{"compound": "triclinic Al4 As2 In3 P5", "space_group": "P1", "system": "As-site Sb (next to 1 Al and 3 In), 1 in every 4 substituted", "method": "DFT (PBE)", "substitution energy E_sub [eV]": 0.80}
{"compound": "monoclinic Al2 C1 S1", "space_group": "Cm", "system": "neutral missing Al atom (3-fold site), -1.6% biaxial strain in the (11-20) plane of the ordered structure, 32-atom supercell", "method": "DFT-LDA", "total magnetization of the cell [Bohr magnetons]": 0.999, "largest on-site spin moment [Bohr magnetons]": 0.143}
{"compound": "monoclinic Ag1 Al5(100) surface", "space_group": "C2/m", "system": "7.0 Å slab", "method": "WC", "work function φ [eV]": 3.87}
{"compound": "hcp Co", "space_group": "P63/mmc", "system": "(0001) surface, 13.9 Å film", "method": "EAM (force field)", "E_surf [J m⁻²]": 2.31, "expt.": "Co (β (HCP), P63/mmc): mean surface energy = 2.1 J/m²"}
{"compound": "stishovite (SiO2)", "space_group": "P42/mnm", "method": "r2SCAN meta-GGA", "mean atomic volume [Å³/atom]": 7.8, "expt.": "volume = 7.75 Å³/atom (diffraction)"}
{"compound": "dyscrasite (Ag3Sb)", "space_group": "Pmm2", "system": "Ag-site Zn (site 3 of 3), 1 in every 24 substituted", "method": "DFT-LDA", "substitution energy E_sub [eV]": 0.08}
{"compound": "InAlO3", "space_group": "Cm", "system": "Sn substituting for In (4-fold site), 25% Sn", "method": "WC", "theoretical largest spacing between adjacent energy levels near the Fermi level [eV]": 1.450, "theoretical gap between the highest occupied and lowest unoccupied levels [eV]": 0.000}
{"compound": "tetragonal C1 Hf2 N1", "space_group": "P4/mmm", "method": "DFT (PBE)", "θD^el [K]": 556.6}
{"compound": "orthorhombic Nb1 Se4 W1", "space_group": "Pmma", "system": "Se-site As (next to 1 Nb and 2 W), 1 in every 16 substituted", "method": "GFN1-xTB (tight binding)", "average DOS within approximately ±0.4 eV of the Fermi level [states/eV per atom]": 0.735}
{"compound": "CdHg5Se6", "space_group": "Pm", "method": "SevenNet-0+D3(BJ) (machine-learned potential)", "heat of formation [eV per atom]": -0.24}
{"compound": "VCrPt4", "space_group": "C2/m", "system": "(100) surface, 12.6 Å film", "method": "DFT (PBE)", "remark": "not the ground state", "work function φ [eV]": 5.01}
{"compound": "TiO2-B(100) surface", "system": "17.5 Å slab", "method": "DFT (PBEsol)", "remark": "doubtful: a label or description may not fit the structure that was computed", "E_surf [J m⁻²]": 1.55, "expt.": "TiO2 (rutile, P42/mnm): mean surface energy = 2.2 J/m² (calorimetry)"}
{"compound": "wurtzite AlP", "method": "r2SCAN meta-GGA", "heat of formation [eV per atom]": -0.74, "expt.": "AlP (cubic, F-43m): formation enthalpy = -164.4 kJ/mol (298 K)"}
{"compound": "CuPt-ordered In2AsSb", "space_group": "R3m", "system": "neutral As-on-Sb antisite, 28-atom cell", "method": "DFT (PBEsol)", "average outward relaxation of the first-neighbor shell around the defect [angstrom]": -0.135, "maximum atomic displacement in the host lattice [angstrom]": 0.137}
{"compound": "tetragonal Cl1 Cs1 I1 Tl1(110) surface", "space_group": "P4mm", "system": "3.5 Å slab", "method": "HSE06@PBE", "theoretical band gap [eV]": 3.63}
{"compound": "HfSeTe", "space_group": "P-6m2", "system": "Sb substituting for Hf (next to 6 Se), under -0.5% of biaxial strain in the (0001) plane, 25% Sb", "method": "r2SCAN meta-GGA", "average DOS within approximately ±0.4 eV of the Fermi level [states/eV per atom]": 0.404}
{"compound": "cubic Al2 Pd1(111) surface", "space_group": "Fm-3m", "system": "6.9 Å slab", "method": "EAM (force field)", "E_surf [J m⁻²]": 0.89}
{"compound": "hexagonal LiO", "space_group": "P63/mmc", "system": "neutral Li vacancy (site 2 of 2), 32-atom cell, O-rich", "method": "PBEsol+D3(BJ)", "energy of formation [eV]": 0.44}
{"compound": "TiNiSi4", "space_group": "R-3m", "system": "Ge substituting for Si (7-fold site), 1 in 16", "method": "MACE-MPA-0 (machine-learned potential)", "substitution energy E_sub [eV]": 0.27}
{"compound": "triclinic ordered Sb2S2.5Se0.5", "space_group": "P1", "system": "Sb-site Sn (site 2 of 4), 1 in every 12 substituted", "method": "SevenNet-0+D3(BJ) (machine-learned potential)", "substitution energy E_sub [eV]": -0.39}
{"compound": "HfZrTiN3", "space_group": "P3m1", "system": "neutral C interstitial, 24-atom cell, from the pure elements", "method": "PET-OMAD-S (machine-learned potential)", "energy of formation [eV]": 4.32}
{"compound": "PdPtSe2S2", "space_group": "P-1", "method": "DFT (PBEsol)", "mean atomic volume [Å³/atom]": 21.0}
{"compound": "monoclinic Al2 Ga1 P3", "space_group": "Cm", "method": "PBEsol+D3", "theoretical largest spacing between adjacent energy levels near the Fermi level [eV]": 1.567, "theoretical gap between the highest occupied and lowest unoccupied levels [eV]": 1.567}
{"compound": "Zn2SiO4-II", "system": "neutral H at an interstitial site, 28 atoms per supercell", "method": "DFT (PBEsol)", "remark": "doubtful", "total magnetization of the cell [Bohr magnetons]": 0.265, "largest on-site spin moment [Bohr magnetons]": 0.004}